DFT results

When unstrained ScAuGe (P63mc) is measured, the resistivity is 60 μΩ cm (polycrystal, 300 K).
Task: estimate the PBEsol result for ScAuGe in P63mc (-0.5% [11-20] uniaxial strain) (remark: doubtful).
Answer: phonon-limited resistivity at 300 K 50.6 μΩ cm

Task: estimate the PBEsol result for CaZn2AlSi in I-4m2.
Answer: phonon-limited resistivity at 300 K 10.7 μΩ cm

Q: What does r2SCAN give for Pd2GeSb in Pmc21 (fixed Rh2GeSb cell)?
A: The phonon-limited resistivity at 300 K is 23.8 μΩ cm.

Q: What does r2SCAN give for La3Sb2S in P-3m1?
A: The phonon-limited resistivity at 300 K is 47.6 μΩ cm.

Experimentally, unstrained Pt (Fm-3m) has a resistivity of 10.5 μΩ cm (polycrystal, 293 K, handbook value).
Task: estimate the r2SCAN result for Pt in Fm-3m (+2% [001] uniaxial strain).
Answer: phonon-limited resistivity at 300 K 10.3 μΩ cm

Q: What does r2SCAN give for PdNiGeSi in Pmc21?
A: The phonon-limited resistivity at 300 K is 15.5 μΩ cm.

Q: What does PBEsol give for HfTiAsP in P63mc?
A: The phonon-limited resistivity at 300 K is 27.4 μΩ cm.

Task: estimate the PBEsol result for Ti2MoRu in Fm-3m.
Answer: phonon-limited resistivity at 300 K 9.4 μΩ cm

Q: What does PBEsol give for Ir7Rh in Fm-3m?
A: The phonon-limited resistivity at 300 K is 5.0 μΩ cm.

In the lab, unstrained TiSi2 (Fddd) shows a resistivity of 17 μΩ cm.
Q: What does PBEsol give for C54 TiSi2 in Fddd (+1.2% [001] uniaxial strain)?
A: The phonon-limited resistivity at 300 K is 11.1 μΩ cm.

Task: estimate the r2SCAN result for Zr2VN3 in Amm2 (fixed Nb2VN3 cell).
Answer: phonon-limited resistivity at 300 K 43.9 μΩ cm

Task: estimate the PBEsol result for BaPdZn2 in R-3m.
Answer: phonon-limited resistivity at 300 K 32.5 μΩ cm